DFT results

## Sb3GaS4Te2 (Cm)
PBEsol+D3(BJ) results
electronic density of states near the Fermi level (within about 0.2 eV): 0.281 states/eV per atom

## Mg2CdZnSe3S (Cm, no. 8)
vdW-DF-C09 results
harmonic mean of the directional hole effective masses: 0.477 m_e
ΔH_mix relative to Mg2CdZnSe4 (Cm) and Mg2CdZnS4 (Cm): -3.457 meV/atom

## TiSnPtSe6 (P312, no. 149)
HSE03 results
calculated energy gap: 0.65 eV

## BiTaS4 (I41/a, no. 88)
DFT-r2SCAN results
remark: without LO-TO splitting
ω_max(Γ): 433 cm^-1

## TiSn3S5Se3 (P3m1)
DFT-HSE06 results
calculated lowest direct band-gap energy E_dir: 1.052 eV
harmonic mean of the directional hole effective masses: 0.624 m_e

## TaSnS3Se (P3m1, no. 156)
SCAN+rVV10 results
electronic density of states near the Fermi level (within about 0.2 eV): 0.416 states/eV per atom

## Li2Ge4Sb5As (Cm, no. 8)
DFT-PBEsol results
incompressibility: 37 GPa

## ScNbCo4 (F-43m, no. 216), -1% biaxial strain parallel to (110)
DFT-PBEsol results
V/N: 12.3 Å3/atom

## zinc blende CdTe (F-43m, no. 216), -1.6% strain applied along the [110] axis
DFT (LDA) results
remark: without LO-TO splitting
ω_max(Γ): 153 cm^-1
lab value: unstrained CdTe (F-43m): highest zone-centre phonon = 141 cm⁻¹ (Raman scattering)

## RbK4AuAs2 (R-3m)
MACE-MPA-0+D3(BJ) (machine-learned potential) results
V/N: 30.9 Å3/atom

## InAlN2 (R3m, no. 160), -0.8% biaxial strain parallel to (10-10)
DFT-r2SCAN results
remark: without LO-TO splitting
ω_max(Γ): 750 cm^-1

## MoSi (P4/nmm)
PET-OMAD-S (machine-learned potential) results
V/N: 13.8 Å3/atom

## CaAg2S2 (P-3m1, no. 164)
DFT-r2SCAN results
calculated lowest direct band-gap energy E_dir: 1.280 eV

## BaZnIn (C2/m, no. 12)
DFT-PBEsol results
V/N: 27.7 Å3/atom

## NbMo3S2Se6 (P3m1, no. 156)
r2SCAN+D3(BJ)+SOC results
electronic density of states near the Fermi level (within about 0.4 eV): 0.207 states/eV per atom

## In5B2Sb3As4 (R3m)
DFT-HSE06 results
calculated energy gap: 0.00 eV